crystal; symmetry; system; method; remark; result; experimental value
SnSi₂Ge₃; Cm; gallium-for-silicon substitution (site 2 of 3), 1 in 12; DFT (PBE); -; "a-axis lattice constant 7.090 Å; cell length b 12.33 Å; unit-cell edge length c 7.100 Å; doped-site bond distance d_avg, averaged over the 4 nearest neighbours 2.502 Å; relative variation of the volume per atom -0.018 %"; -
HfTi₂(112̄0) slab; P6̄m2; 7.0 Å film; DFT (PBEsol); -; "average nearest-neighbour interatomic distance 2.727 Å; height difference between the highest and lowest nuclei in the film 4.692 Å; closest atom–atom distance 2.608 Å"; -
Fe₃CoNi₄; Pm; -; PET-OMat-S (machine-learned potential); -; "Hill shear modulus 100.8 GPa; E_VRH 250.4 GPa; ω_max(Γ) of the simulation cell 297.6 cm⁻¹; E_mix (ref. Fe₃Co₅ and Fe₃Ni₅, both Amm2) -5.585 meV/atom"; -
wurtzite AlAs; P6₃mc; -; RPBE; -; "calculated maximum bandgap in the neighbourhood of the Fermi energy 1.881 eV; calculated E_gap (HOMO-LUMO) 1.881 eV"; AlAs (F-43m): band gap = 2.16 eV (approximate)
vacancy-ordered double perovskite Cs₂TeI₆(111) slab; -; 13.4 Å film; SCAN; doubtful: it includes the strain energy of another functional's geometry; surface energy per unit area 0.07 J m⁻²; -
ordered W₀.₇₅Mo₀.₂₅Si₂; P2/m; germanium-for-silicon substitution (site 4 of 4), 1 in 16; r2SCAN+rVV10; doubtful: it includes the strain energy of another functional's geometry; substitution energy 0.78 eV; -
Sn2Si2GeC3; Fmm2; -; MACE-MPA-0 (machine-learned potential); -; bulk modulus B 139 GPa; -
B2 MgPd; -; -; r2SCAN meta-GGA; -; electronic DOS in a window of about ±0.4 eV centered on the Fermi energy 0.354 states/eV per atom; -
VNb₂CN₂; P6̄m2; bismuth-for-vanadium substitution, 1 in 4; SCAN; doubtful: it includes the strain energy of another functional's geometry; substitution energy 7.48 eV; -
InAs; -; (110) surface slab, about 9 Å thick, with P for the outermost As; PBE+D4; -; ionization potential 5.09 eV; -
LiAlO₂; P4₁2₁2; -; DFT (PBEsol); -; "a-axis lattice constant 5.173 Å; unit-cell edge length c 6.265 Å"; a = 5.169, c = 6.268 Å (γ, tetragonal)
h-ZrRuP; P6̄2m; -; MS2; -; electronic DOS in a window of about ±0.4 eV centered on the Fermi energy 0.489 states/eV per atom; -
ordered In₀.₅Al₀.₁₂₅Ga₀.₃₇₅N; Pm; -; DFT (PBEsol); doubtful: it includes the strain energy of another functional's geometry; E_mix (ref. InGaN₂ and InAlN₂, both Pm) -3.310 meV/atom; -
Mg₃Cd₃S₃Te₂Se(101̄0) slab; P31m; 19.5 Å film; HSE06@PBE; -; CBM depth below vacuum 4.15 eV; -
HfGeSi2O8; I-4m2; -; r2SCAN meta-GGA; -; "a-axis lattice constant 6.335 Å; unit-cell edge length c 5.998 Å; crystal density 6.005 g/cc; average nearest-neighbour interatomic distance 1.690 Å; average distance from Si to its 4 nearest neighbors 1.627 Å"; -
theta-Al₂O₃(100) slab; C2/m; 17.4 Å film; WC; -; calculated energy band gap 4.17 eV; bulk Al2O3 (θ, C2/m): band gap = 7.4 eV
PbBr₂; Cmce; atomically thin sheet, 1 layer; HSE06@PBE; -; calculated E_g^dir 4.026 eV; bulk PbBr2 (Pnma): band gap = 4.1 eV (8 K, two-photon excitation spectroscopy)
Rh₃Si₂(0001) slab; P3̄m1; 15.1 Å film; DFT (PBEsol); -; "average nearest-neighbour interatomic distance 2.392 Å; height difference between the highest and lowest nuclei in the film 13.10 Å; closest atom–atom distance 2.346 Å"; -
Cs₂SnBr₂I₄; I4/mmm; -; DFT (PBE); -; cell volume per atom 45.9 Å^3/atom; -
ordered Ga₀.₄Al₀.₆As₀.₆Sb₀.₄(112̄0) slab; R3m; 8.3 Å film; DFT (PBE); -; calculated E_g^dir 1.224 eV; -
Ga₄As₃N; P4̄3m; germanium-for-arsenic substitution, 1 in 12; DFT-LDA; doubtful: it includes the strain energy of another functional's geometry; substitution energy 1.02 eV; -
ZrMo₃Te₈; Pm; bromine-for-tellurium substitution (site 3 of 8), 1 in 16; rVV10; -; electronic DOS in a window of about ±0.4 eV centered on the Fermi energy 0.591 states/eV per atom; -
Ag₃Cd; P6₃/mmc; neutral silver vacancy, 24-atom cell; r2SCAN+D3(BJ); doubtful; electronic DOS in a window of about ±0.4 eV centered on the Fermi energy 0.316 states/eV per atom; -
MoSeTe; P6₃mc; -; rev-vdW-DF2; without LO-TO splitting; top zone-centre optical mode 315 cm⁻¹; -
ordered Zn₀.₅Cd₀.₅In₂O₄; F4̄3m; -; MACE-MPA-0 (machine-learned potential); -; "Hill shear modulus 49.42 GPa; E_VRH 131.6 GPa; ω_max(Γ) of the simulation cell 596.1 cm⁻¹; E_mix (ref. ZnIn₂O₄ and CdIn₂O₄, both Fd3̄m) 7.820 meV/atom; Poisson's ratio (Voigt–Reuss–Hill average) 0.332; longitudinal wave speed c_L in a polycrystal 5.476 km/s"; -
VTaNbC₃; P3m1; titanium-for-niobium substitution, 1 in 4; revTPSS; doubtful: the cells may differ in a second way, such as a distortion that only some of them made, so their differences needn't come from the stated change; electronic DOS in a window of about ±0.4 eV centered on the Fermi energy 0.370 states/eV per atom; -
PbSn₄Se₅(100) slab; I4/mmm; 8.5 Å film; DFT (PBE); -; CBM depth below vacuum 3.77 eV; -
WC-type NbN; P-6m2; (11-20) surface, 4.4 Å film; DFT (PBEsol); -; "average nearest-neighbour interatomic distance 2.098 Å; height difference between the highest and lowest nuclei in the film 2.756 Å; closest atom–atom distance 2.054 Å"; -
IrPdGe; P4/nmm; Ga substituting for Ge, 1 in 8; r2SCAN meta-GGA; -; substitution energy 0.19 eV; -
Co₂LiCuO₈; Immm; -; DFT (PBEsol); -; "electronic DOS in a window of about ±0.4 eV centered on the Fermi energy 0.676 states/eV per atom; spin polarization near the Fermi level -28.41 %; maximum local spin moment 0.867 μ_B; E_mix (ref. CoCuO₄ and CoLiO₄, both Cmmm) -47.77 meV/atom"; -
ordered GeSe₀.₅Te₀.₅; P2₁/m; -; rev-vdW-DF2; -; ΔH_f -0.16 eV atom⁻¹; -
Ti3Al; P63/mmc; Fe substituting for Al, 1 in 6; DFT (PBEsol); doubtful: the moment doesn't fit the electron count, so bands are partly filled on this k-mesh; calculated E_gap (HOMO-LUMO) 0.000 eV; -